DFT results

| Formula | Symmetry | Case | Method | Remark | Result | measured |
|---|---|---|---|---|---|---|
| Ir1 O4 Ru1 | Cmmm | P replacing O (P(O)) (next to 2 Ir and 1 Ru), -1.5% biaxial strain in the (100) plane ({110} in the parent tetragonal cell), 1/16 doping | LAK | - | density of states N(E) averaged over approximately EF ± 0.4 eV 0.469 states/eV per atom | - |
| C1 Si3 | P-4m2 | Al replacing Si (Al(Si)) (next to 4 Si), x_Al = 16.7% | WC | - | density of states N(E) averaged over approximately EF ± 0.4 eV 0.268 states/eV per atom | - |
| Ni2 Pt3 Y1 | Cmmm | - | DFT (PBE) | - | density of states N(E) averaged over approximately EF ± 0.4 eV 0.929 states/eV per atom; largest on-site spin moment 0.000 μB | - |
| Hf3 Nb1 O8 | C222 | - | DFT (PBEsol) | doubtful | density of states N(E) averaged over approximately EF ± 0.4 eV 0.328 states/eV per atom | - |
| B3 Co1 Fe2 Mo3 | Amm2 | - | DFT (PBE) | - | density of states N(E) averaged over approximately EF ± 0.4 eV 0.674 states/eV per atom; electron spin polarization in an energy window around EF 4.01 %; largest on-site spin moment 1.220 μB | - |
| Ag1 Au1 Mg5 Zn5 | Pm | - | DFT (PBE) | doubtful | density of states N(E) averaged over approximately EF ± 0.4 eV 0.321 states/eV per atom | - |
| Al3 Zr1 | C2/m | Ta replacing Zr (Ta(Zr)), sublattice concentration 1/8 | DFT (PBEsol) | - | density of states N(E) averaged over approximately EF ± 0.4 eV 0.283 states/eV per atom | - |
| Al3 Hf2 | Fdd2 | - | WC | - | density of states N(E) averaged over approximately EF ± 0.4 eV 0.521 states/eV per atom | - |
| Co3 Ni1 Si8 | Pmmm | As replacing Si (As(Si)) (next to 4 Co), sublattice concentration 1/16 | DFT-LDA | - | density of states N(E) averaged over approximately EF ± 0.4 eV 0.268 states/eV per atom | - |
| TiSn2Se6 | R-3 | neutral Sn vacancy, 36-atom cell | optB88-vdW | - | density of states N(E) averaged over approximately EF ± 0.4 eV 0.557 states/eV per atom | - |
| HfMo2S6 | - | sheet | r2SCAN meta-GGA | - | density of states N(E) averaged over approximately EF ± 0.4 eV 0.512 states/eV per atom; ω_max(Γ) of the simulation cell 383.0 cm⁻¹ | - |
| Ca2 Li1 Tl1 | Fm-3m | Zn replacing Tl (Zn(Tl)), sublattice concentration 1/8 | DFT (PBEsol) | - | density of states N(E) averaged over approximately EF ± 0.4 eV 0.589 states/eV per atom | - |
| ordered Ga₀.₇₅Al₀.₂₅As₀.₅Sb₀.₅ | P3m1 | Se replacing Sb (Se(Sb)) (site 2 of 2), sublattice concentration 1/8 | DFT-LDA | doubtful | density of states N(E) averaged over approximately EF ± 0.4 eV 0.123 states/eV per atom | - |
| alpha-SnO | - | Sb replacing Sn (Sb(Sn)), x_Sb = 12.5% | PBE+D3(BJ) | - | density of states N(E) averaged over approximately EF ± 0.4 eV 0.111 states/eV per atom | - |
| Al12 Nb1 Ta2 W1 | Pmmm | neutral W on the Ta site (W(Ta)), 32-atom simulation cell | DFT (PBE) | - | density of states N(E) averaged over approximately EF ± 0.4 eV 0.292 states/eV per atom | - |
| C1 Ge1 Si2 | Pmn2₁ | - | DFT (PBEsol) | - | density of states N(E) averaged over approximately EF ± 0.4 eV 0.063 states/eV per atom | - |
| N2 Ti1 W1 | Cm | - | MS2 | doubtful | density of states N(E) averaged over approximately EF ± 0.4 eV 0.217 states/eV per atom | - |
| Al5 As3 Ga1 N3 | P3m1 | neutral native N interstitial (Nᵢ), 48-atom simulation cell | r2SCAN+rVV10 | - | density of states N(E) averaged over approximately EF ± 0.4 eV 0.134 states/eV per atom | - |
| D022 TiAl₃ | I4/mmm | Zr replacing Ti (Zr(Ti)), sublattice concentration 1/9 | r2SCAN meta-GGA | - | density of states N(E) averaged over approximately EF ± 0.4 eV 0.403 states/eV per atom | - |
| Ti₃C₂Si MAX phase | - | neutral vacancy on the C sublattice (V(C)), 48-atom simulation cell | DFT (PBEsol) | - | density of states N(E) averaged over approximately EF ± 0.4 eV 0.344 states/eV per atom | - |
| Cr2 Mo1 O12 Re1 | Pm | - | r2SCAN+rVV10 | doubtful | density of states N(E) averaged over approximately EF ± 0.4 eV 0.149 states/eV per atom | - |
| Al1 As1 Ga2 N2 | Pm | - | PW91 | doubtful: the cells may differ in a second way, such as a distortion that only some of them made, so their differences needn't come from the stated change | density of states N(E) averaged over approximately EF ± 0.4 eV 0.100 states/eV per atom | - |
| ordered Sn₀.₅Ge₀.₅ | R-3m | In replacing Sn (In(Sn)), sublattice concentration 1/14 | DFT (PBEsol) | - | density of states N(E) averaged over approximately EF ± 0.4 eV 0.133 states/eV per atom | - |
| face-centered cubic Ni | - | - | r2SCAN meta-GGA | - | density of states N(E) averaged over approximately EF ± 0.4 eV 1.181 states/eV per atom; electron spin polarization in an energy window around EF -77.01 %; G_Hill 109.8 GPa; VRH Young's modulus 282.2 GPa; second-order elastic constant C11 313.8 GPa; second-order elastic constant C12 171.8 GPa | shear modulus = 76 GPa (electroformed), Young's modulus = 207 GPa (bulk), C11 = 245 GPa (fcc), C12 = 154.9 GPa (single crystal, 300 K) |
| TaNbCN | P3m1 | under -0.5% of biaxial strain in the (0001) plane | rev-vdW-DF2 | - | density of states N(E) averaged over approximately EF ± 0.4 eV 0.384 states/eV per atom | - |
| Ag2 Cd1 I1 N1 | P4/mmm | - | SCAN | - | density of states N(E) averaged over approximately EF ± 0.4 eV 0.088 states/eV per atom | - |
| Hf5 N6 Zr1 | P2/m | - | DFT (PBEsol) | - | density of states N(E) averaged over approximately EF ± 0.4 eV 0.295 states/eV per atom | - |
| rutile WO2 | P42/mnm | N substituting for O, 6.25% N | LAK | - | density of states N(E) averaged over approximately EF ± 0.4 eV 0.295 states/eV per atom | - |
| rock-salt YSb | - | - | DFT (PBE) | - | density of states N(E) averaged over approximately EF ± 0.4 eV 0.153 states/eV per atom | - |
| C15 MgZn₂ | - | - | PBE+D3(BJ) | - | density of states N(E) averaged over approximately EF ± 0.4 eV 0.258 states/eV per atom | - |
| Bi2 Lu1 Pt2 Sc1 | R3m | - | DFT (PBE) | - | density of states N(E) averaged over approximately EF ± 0.4 eV 0.105 states/eV per atom | - |
| Ag3 Al1 | Pm-3m | - | DFT (PBEsol) | doubtful | density of states N(E) averaged over approximately EF ± 0.4 eV 0.293 states/eV per atom; mixing enthalpy (reference states: Al and Ag, both in space group Fm-3m) -77.55 meV per atom | - |